{"compound": "MgTaPt2", "space_group": "P4/mmm", "method": "SCAN+rVV10", "D(E) averaged from about 0.2 eV below to about 0.2 eV above E_F [states/eV per atom]": 0.335, "Fermi velocity averaged over the Fermi surface [10⁵ m/s]": 7.133}
{"compound": "Ge₂Sc", "space_group": "Cmcm, No. 63", "system": "under uniaxial strain of +3.6% in the [001] direction", "method": "HISS", "remark": "without LO-TO splitting", "maximum zone-center phonon frequency (no LO-TO splitting) [cm-1]": 276}
{"compound": "Al₄IrNi₂Pt", "space_group": "Pmm2, No. 25", "method": "GGA-PBEsol", "G_VRH [GPa]": 77.01, "isotropic Young's modulus in the Voigt–Reuss–Hill (VRH) scheme [GPa]": 204.4, "Poisson's ratio (Voigt–Reuss–Hill average)": 0.327, "longitudinal acoustic velocity (polycrystalline average) [km s⁻¹]": 5.502, "speed of sound (shear waves, polycrystal) [km s⁻¹]": 2.789, "elastic Debye temperature θ_D [K]": 397.4}
{"compound": "CdHg₂Te₄Zn", "space_group": "P4̄m2, No. 115", "method": "PET-OMat-S (machine-learned potential)", "c44 [GPa]": 21.95, "Poisson's ratio (Voigt–Reuss–Hill average)": 0.306, "longitudinal acoustic velocity (polycrystalline average) [km s⁻¹]": 2.927, "speed of sound (shear waves, polycrystal) [km s⁻¹]": 1.549, "elastic Debye temperature θ_D [K]": 157.8}
{"compound": "Ge₄MoV", "space_group": "C2/m, No. 12", "method": "HISS", "calculated E_g [eV]": 0.00}
{"compound": "AlNb₂", "space_group": "I4/mmm, No. 139", "system": "cell parameters taken from Nb₂In", "method": "r²SCAN", "D(E) averaged from about 0.2 eV below to about 0.2 eV above E_F [states/eV per atom]": 0.922, "Fermi velocity averaged over the Fermi surface [10⁵ m/s]": 3.226}
{"compound": "Hg₃S₄TeZn₂", "space_group": "R3m, No. 160", "system": "cell parameters taken from Cd₃Zn₂S₄Te", "method": "r²SCAN", "remark": "doubtful: the gap is so narrow that the bands may be crossed or inverted", "calculated minimum vertical band gap [eV]": 0.020}
{"compound": "CaTiCu2Ge", "space_group": "I-4m2", "method": "optB88-vdW", "D(E) averaged from about 0.2 eV below to about 0.2 eV above E_F [states/eV per atom]": 0.525}
{"compound": "Al₂SrTe₄", "space_group": "I422, No. 97", "method": "r²SCAN", "calculated E_g [eV]": 1.93}
{"compound": "CuKLi₄O₂Se", "space_group": "P4/mmm, No. 123", "method": "MACE-MPA-0 (machine-learned potential)", "cell volume per atom [Å³ per atom]": 16.9}
{"compound": "CsO₂PS", "space_group": "Immm, No. 71", "method": "GGA-PBEsol", "ΔE_f [eV atom⁻¹]": -1.67}
{"compound": "Ba₄BrClP₂", "space_group": "P2/m, No. 10", "method": "HSE", "calculated minimum vertical band gap [eV]": 1.881}
{"compound": "CLi₂N₂", "space_group": "R3̄m, No. 166", "method": "DFT-LDA", "remark": "doubtful: it includes the strain energy of another functional's geometry", "ΔE_f [eV atom⁻¹]": -0.83}
{"compound": "CPbSi₄", "space_group": "Imm2, No. 44", "method": "SCAN", "remark": "doubtful: it includes the strain energy of another functional's geometry", "ΔE_f [eV atom⁻¹]": 0.49}
{"compound": "La₂O₆PbSn", "space_group": "R3̄, No. 148", "method": "r²SCAN", "c13 [GPa]": 45.57, "c33 [GPa]": 127.7, "c44 [GPa]": 35.23, "Poisson's ratio (Voigt–Reuss–Hill average)": 0.311, "longitudinal acoustic velocity (polycrystalline average) [km s⁻¹]": 4.622, "speed of sound (shear waves, polycrystal) [km s⁻¹]": 2.420}
{"compound": "LaLuO₈Ta₂", "space_group": "C2, No. 5", "method": "GGA-PBEsol", "harmonic mean of the directional hole effective masses [m₀]": 1.963, "G_VRH [GPa]": 68.16, "isotropic Young's modulus in the Voigt–Reuss–Hill (VRH) scheme [GPa]": 178.5, "Poisson's ratio (Voigt–Reuss–Hill average)": 0.309, "longitudinal acoustic velocity (polycrystalline average) [km s⁻¹]": 5.292}
{"compound": "Cd₃S₂Se", "space_group": "Imm2, No. 44", "method": "evGW0@PBEsol", "calculated minimum vertical band gap [eV]": 1.691}
{"compound": "InNb₅", "space_group": "P6̄2m, No. 189", "method": "GGA-PBEsol", "cell volume per atom [Å³ per atom]": 18.3}
{"compound": "Cs₂S₈Zn₃Zr₂", "space_group": "P1̄, No. 2", "method": "GGA-PBEsol", "elastic Debye temperature θ_D [K]": 213.7}
{"compound": "Au₂In₃", "space_group": "P3̄m1, No. 164", "method": "r²SCAN", "cell volume per atom [Å³ per atom]": 23.2}
{"compound": "B₄YZr", "space_group": "P6/mmm, No. 191", "method": "mBEEF", "D(E) averaged from about 0.2 eV below to about 0.2 eV above E_F [states/eV per atom]": 0.226}
{"compound": "HfZr4Zn", "space_group": "P4/mmm", "method": "PET-MAD-S 1.6 (machine-learned potential)", "remark": "without LO-TO splitting", "maximum zone-center phonon frequency (no LO-TO splitting) [cm-1]": 178}
{"compound": "B₂W", "space_group": "R3̄m, No. 166", "method": "r2SCAN-L", "D(E) averaged from about 0.2 eV below to about 0.2 eV above E_F [states/eV per atom]": 0.309}
{"compound": "Rb5AuI4", "space_group": "I4/mmm", "method": "r2SCAN+D3(BJ)", "wavenumber of the lowest-lying optical phonon at the Brillouin zone centre (negative if imaginary) [cm-1]": 13.13, "average high-frequency dielectric constant": 2.847, "directionally averaged long-wavelength refractive index": 1.687, "birefringence Δn (n_e − n_o)": -0.006}
{"compound": "CoMgRuSi", "space_group": "F4̄3m, No. 216", "system": "cell parameters taken from MgRuRhSi", "method": "AM05", "net spin moment [μB/atom]": 0.00}
{"compound": "CdMg₂Te₃", "space_group": "Imm2, No. 44", "method": "GGA-PBEsol", "mass per unit volume [g/cm³]": 4.477, "average nearest-neighbour interatomic distance [angstrom]": 2.791, "mean Mg–neighbor distance (4 nearest neighbors) [angstrom]": 2.787}
{"compound": "Br₆CdPbTl₂", "space_group": "R3, No. 146", "method": "r²SCAN", "cell volume per atom [Å³ per atom]": 35.4}
{"compound": "Mo₅Ta", "space_group": "Cmmm, No. 65", "system": "(001) biaxial strain, ε = +1%", "method": "r²SCAN", "D(E) averaged from about 0.2 eV below to about 0.2 eV above E_F [states/eV per atom]": 0.482, "E_strained − E_unstrained [meV/atom]": 4.406, "mean biaxial stress (tension positive) [GPa]": 4.149}
{"compound": "AsBaFe₂Sb", "space_group": "I4mm, No. 107", "system": "cell parameters taken from BaMn₂SbAs", "method": "DFT-LDA", "D(E) averaged from about 0.2 eV below to about 0.2 eV above E_F [states/eV per atom]": 0.974, "spin polarization around the Fermi energy [%]": -29.27, "maximum local spin moment [Bohr magnetons]": 0.327}
{"compound": "Hf₂N₂Se", "space_group": "P6₃/mmc, No. 194", "system": "(0001) biaxial strain, ε = +1.5%", "method": "DFT-LDA", "cell volume per atom [Å³ per atom]": 14.6}
{"compound": "Mg2Hg2STe3", "space_group": "Pmm2", "method": "MACE-MPA-0 (machine-learned potential)", "cell volume per atom [Å³ per atom]": 33.2}
{"compound": "K₂PtS₂", "space_group": "Cmc2₁, No. 36", "method": "r²SCAN", "cell volume per atom [Å³ per atom]": 24.9, "expt.": "K2PtS2 (Immm): volume = 23.82 Å³/atom (diffraction)"}